Rb2NiF6 (Fm-3m): theory against experiment

### Lattice constant a
| source | value | notes |
|---|---|---|
| r²SCAN | 8.388 Å | calculated |
| GGA-PBEsol | 8.396 Å | calculated |
| GGA-PBE | 8.624 Å | calculated |
| expt. | 8.44 Å | cubic |
| expt. | 8.45 Å | cubic |

### Volume
| source | value | notes |
|---|---|---|
| PET-OMat-S+D3(BJ) (machine-learned potential) | 16.82 Å³/atom | calculated |
| GGA-PBE | 17.84 Å³/atom | calculated |
| SevenNet-l3i5 (machine-learned potential) | 17.62 Å³/atom | calculated |
| LAK | 16.12 Å³/atom | calculated |
| PET-OMat-S (machine-learned potential) | 17.63 Å³/atom | calculated |
| LDA | 14.8 Å³/atom | calculated |
| r2SCAN+rVV10 | 15.84 Å³/atom | calculated |
| r2SCAN+U | 16.49 Å³/atom | calculated |
| GGA-PBEsol | 16.44 Å³/atom | calculated |
| MACE-MPA-0 (machine-learned potential) | 18.32 Å³/atom | calculated |
| PET-OMAD-S (machine-learned potential) | 16.65 Å³/atom | calculated |
| r²SCAN | 16.5 Å³/atom | calculated |
| TPSS | 17.66 Å³/atom | calculated |
| AM05 | 17.61 Å³/atom | calculated |
| expt. | 16.83 Å³/atom | diffraction |